Simulation summary

When a two-dimensional (2D) nanosheet of CdClI (No. 11) (1 layer) is calculated with HISS, the electron affinity is 3.08 eV.
We ran r2SCAN on Nb on the Cr site (Nb_Cr) in L12 Pt₃Cr (1 in 8) (remark: doubtful) and found that its net spin moment of the cell is 21.66 μB.
We ran HSE06 on Ge on the Al site (Ge_Al) in Zr-In-Al compound Zr₆InAl (No. 200) (1 in 4) and found that its substitution energy is -0.42 eV.
When neutral interstitial H (Hᵢ) in ScZr₄N (scandium zirconium nitride) (No. 2) (36-atom cell, from the pure elements) is calculated with r2SCAN, the formation energy is -1.06 eV.
We ran r2SCAN+SOC on Sc5SnBi4 (I4/m) and found that its calculated band gap is 0.00 eV.
We ran PET-OMAD-S (machine-learned potential) on a neutral Cu-on-Hf antisite (Cu_Hf) in Cu₂HfAs₂ (copper hafnium arsenide) (No. 164) (30-atom cell, from the pure elements) and found that its formation energy is 2.77 eV.
We ran HSE06 on the (0 1 0) face of YScIn₂N₄ (yttrium scandium indium nitride) (No. 11) (8.3 Å film) and found that its surface energy is 2.19 J/m2.
We ran r2SCAN on 4H-Ge and found that its lattice constant a is 4.004 Å and its lattice constant c is 13.14 Å. Experimentally, Ge (P63/mmc) has a = 3.99, c = 13.107 Å (4-layer polytype, powder X-ray diffraction refinement).
When the (112̄0) face of SrNbO₃ (strontium niobium oxide) (No. 167) (5.7 Å film) is calculated with r2SCAN, the surface energy is 1.37 J/m2.
When the Pd-Cu compound PdCu₄ (No. 87) is calculated with LDA, the density of states within about 0.4 eV of the Fermi level is 0.332 states/eV per atom.
We ran TASK on a two-dimensional (2D) nanosheet of PtSn₄S₉Se (No. 8) (2 layers) (remark: doubtful) and found that its electron affinity is 4.85 eV.
When the (112̄0) face of GeSi₃C (No. 166) (7.2 Å film) is calculated with PET-OMat-S (machine-learned potential), the surface energy is 1.04 J/m2.